Calculated properties

Q: What does DFT (PBEsol) give for the CoNiSi2 (1 0 0) surface (P21) (4.4 Å thick film)?
A: The work function is 4.81 eV.

Q: What does PW91 give for a (111) film of Fe (about 8 Å thick, with Ni for the outermost Fe)?
A: The work function is 4.48 eV.

Q: What does DFT (PBE) give for the PdAs2 (0 0 1) surface (C2/c) (13.3 Å thick film)?
A: The work function is 4.62 eV.

Q: What does DFT (PBE) give for the (0001) surface of Pt2Ni (P-3m1) (12.9 Å film)?
A: The work function is 5.35 eV.

Task: estimate the DFT (r2SCAN) result for the delta1-MoN (11-20) surface (7.2 Å thick film).
Answer: work function 4.36 eV
As measured, MoN (phase not stated) has a work function of 5.33 eV (capacitor top electrode material).

Q: What does DFT (PBE) give for the MnP-type IrSi (1 0 0) surface (Pnma) (8.4 Å thick film)?
A: The work function is 4.99 eV.
Measurements on IrSi (Pnma) find a work function of 5.08 eV (photoemission in UHV).

Q: What does DFT (PBEsol) give for a (010) slab of Sc2Pt3Si2 (thickness ~13 Å, Y replacing the outermost Sc atoms)?
A: The work function is 3.16 eV.

Q: What does vdW-DF2 give for a sheet of TiSSe (P3m1) (3 layers) (remark: doubtful)?
A: The work function is 5.70 eV.

Q: What does DFT-LDA give for the CoNiB2 (1 0 0) surface (Pmn21) (4.5 Å thick film)?
A: The work function is 5.48 eV.

Q: What does DFT (PBEsol) give for the Heusler LiPd2Ga (1 1 0) surface (10.5 Å thick film)?
A: The work function is 4.27 eV.

Q: What does DFT-LDA give for the RhCo (1 0 0) surface (C2/m) (16.6 Å thick film)?
A: The work function is 5.28 eV.

Q: What does DFT (r2SCAN) give for the Ta2NbGe6 (0 0 1) surface (C222) (6.8 Å thick film)?
A: The work function is 4.42 eV.